{"formula": "MoSi2-type CuHf2", "sg": "I4/mmm, tetragonal", "experimental value": "volume = 18.64 Å³/atom (diffraction)", "xc": "GGA-PBEsol", "atomic volume [Å³/atom]": 18.0}